Compound; Space group; System; experiment; Theory; Remark; Theoretical bandgap energy [eV]
ordered K1.5Li0.5O; Ibam; -; -; r2SCAN+D3(BJ); -; 2.41
SrTaNO2; P4mm; -; SrTaNO2 (alloy, I4/mcm): band gap = 2.11 eV; LDA; -; 0.64
B1 barium selenide; -; -; band gap = 3.42 eV (NaCl type, single crystal, 2 K, indirect, X conduction band to Γ valence band); HSE06; -; 2.83
BaFScSi; P4/nmm; -; -; HSE06; -; 1.37
CuRuSnZn; F-43m; -; -; r2SCAN; -; 0.00
Cs2AuAs; Cmcm; +1.5% biaxial strain in the (001) plane; -; LDA (VWN); -; 0.80
Cd2Hg2MgSe5; I-4m2; uniaxial ε_[110] = -3.6%, ε⊥ = 0; -; r2SCAN; -; 0.50
sodium zinc arsenate; I-4; +1% uniaxial deformation along [100]; -; HSEsol; -; 4.88
AuCuRb2Se2; C2/m; -2% uniaxial deformation along [001]; -; TASK; -; 2.28
ZrSi2Ge; I4/mmm; -; -; HSE06; -; 0.00
Sn3TeS2Se3; P3m1; -; -; LDA (VWN); -; 0.00
Al2Ta3; P4/mbm; -; -; MS0; -; 0.00
Al2As3Ga; P3m1; (11-20) plane strained biaxially by +1.6%; -; GW (G₀W₀@PBEsol); -; 1.61
nickel indium sulfide; C2/m; -; -; optB86b-vdW; doubtful: so small a gap may close between the k-points; 0.02
calcium oxide; P6_3/mmc; -; CaO (Fm-3m): band gap = 7.0 eV; HSEsol; -; 4.40
CdO2Sr; P3_121; -; -; PBEsol0+SOC; -; 3.55
Ti2Cd; C2/m; -; -; AM05; -; 0.00
BaMgSi3; I-4m2; -; -; HSE06; -; 0.00
Sc6SiSn2Te3; C2/m; P = 2 GPa; -; vdW-DF3-opt2; -; 0.00
SrMgTaPt2; I-4m2; -; -; HSE12s; -; 0.00
BeCd2O3; Imm2; -; -; WC; -; 0.48
reidite (zirconium silicate); I4_1/a; -; ZrSiO4 (phase not stated): band gap = 6.5 eV (approximate); GW (G₀W₀@PBE); -; 6.19
CoMo3; Immm; +1% uniaxial deformation along [001]; -; HSE06; -; 0.00
TiMoS3Se; Cm; -; -; r2SCAN; -; 0.00
CsF6Ge2Na; Pm; -; -; PBE0-1/3+SOC; -; 6.45
magnesium sulfide; R3m; -; -; r2SCAN; -; 4.14
Al6Ga3Hf2Zr; Fmmm; -; -; optB88-vdW; -; 0.00
CuPt8; I4/mmm; -; -; HSE06; -; 0.00
K2NiO2Se2Sr2; I4/mmm; -; -; HISS; doubtful; 1.91
AsF6O2P; P-1; P = 2 GPa; -; LDA; -; 4.93
NaNbS2; P63/mmc; -; -; GLLB-SC; -; 1.27
BBa2ClN2; R-3m; -; -; SG4; -; 2.38